Computed values

compound	space group	system	method	remark	result	lab value
Ge2BiSbS5	Cm	-1% uniaxial strain along [001]	r2SCAN	-	cell volume per atom 24.8 Å³/atom	-
InNbS4	-	sheet	LDA	-	electron affinity 6.14 eV	-
NiPbC	F-43m	-	PBE	-	wavenumber of the lowest-lying optical phonon at the Brillouin zone centre (negative if imaginary) -182.2 cm^-1	-
ZnHfO3	R3c	-	PBEsol	-	density 8.427 g/cc; average nearest-neighbor distance ⟨d_NN⟩ 2.001 angstrom; a 5.277 angstrom; ⟨d⟩ from the Hf site to its 6 NNs 2.086 angstrom	-
ordered Zr0.2Ti0.8N	I4/m	-	PBEsol	-	formation enthalpy -1.91 eV per atom	-
magnesium telluride (MgTe)	P63mc	-	PET-OMat-S (machine-learned potential)	-	cell volume per atom 34.5 Å³/atom	-
CdSnSTe	R3m	-	PBE	-	wavenumber of the lowest-lying optical phonon at the Brillouin zone centre (negative if imaginary) 58.29 cm^-1	-
WReS4	-	sheet	PBEsol	-	formation enthalpy -0.61 eV per atom	-
Al3NAs2	I-4m2	-	PBE+D3(BJ)	without LO-TO splitting	highest optical phonon frequency at Γ 489 cm^-1	-
BaNi2As2	C2/m	-2% biaxial strain in the (001) plane	PBE	-	calculated bandgap energy 0.00 eV	unstrained BaNi2As2 (C2/m): band gap 0 eV (a metal, no gap)
Zr2NbC3	Immm	-	PET-OMAD-S (machine-learned potential)	-	cell volume per atom 12.1 Å³/atom	-
YScN2	P4/mmm	-	HSE06	-	calculated direct gap E_g,dir 0.949 eV	-
HfSSe	P3m1	-	LDA	-	calculated bandgap energy 0.31 eV	-
cadmium monosulfide (CdS)	P3m1	-	PBE	-	density 4.609 g/cc; average nearest-neighbor distance ⟨d_NN⟩ 2.566 angstrom; a 4.192 angstrom; lattice parameter c 27.36 angstrom; ⟨d⟩ from the Cd site to its 4 NNs 2.566 angstrom	CdS (greenockite, hexagonal, P63mc): density 4.82 g/cm³
ZrMoSi2	Pmm2	on the lattice of TiMoSi2	r2SCAN	-	electronic density of states near the Fermi level (within about 0.2 eV) 0.389 states/eV per atom; average Fermi velocity 6.352 10⁵ m/s	-
ruthenia (RuO2)	P42/mnm	-	PBEsol	-	electronic density of states near the Fermi level (within about 0.2 eV) 0.559 states/eV per atom	-
CdI2-type magnesium diiodide	P-3m1	+2.4% biaxial strain in the (0001) plane	vdW-DF2	-	reciprocal of the direction-averaged inverse hole effective mass 0.599 m0; E(ε) − E(0) 6.703 meV/atom; average in-plane normal stress (+ tensile, − compressive) 1.224 GPa	-
HfNbV2O8	P2/m	-	CHGNet 0.3.0 (machine-learned potential)	-	bulk modulus K 184 GPa	-
platinous sulfide (PtS)	P42/mmc	+2% biaxial strain in the (001) plane	optB88-vdW	-	E(ε) − E(0) 7.402 meV/atom; average in-plane normal stress (+ tensile, − compressive) 2.964 GPa	-
KYAg10	P6/mmm	-	PET-OMAD-S (machine-learned potential)	-	bulk modulus K 79 GPa	-
YInAlN3	Imm2	-	WC	-	calculated direct gap E_g,dir 1.303 eV	-
wurtzite tin monocarbide	P63mc	-	HSE06@PBE	-	calculated bandgap energy 1.51 eV	-
FePtNi6	P4/mmm	-	PBEsol	-	electronic density of states near the Fermi level (within about 0.2 eV) 1.237 states/eV per atom; electron spin polarization in an energy window around E_F -62.78 %; maximum local spin moment 2.780 μB	-
Ge3N2P2	Pm	-1% biaxial strain in the (001) plane	PBE	-	a 7.809 angstrom; unit-cell parameter b 3.240 angstrom; lattice parameter c 9.305 angstrom; density 4.483 g/cc; average nearest-neighbor distance ⟨d_NN⟩ 2.025 angstrom; shortest P–neighbor distance in the first coordination shell 2.228 angstrom	-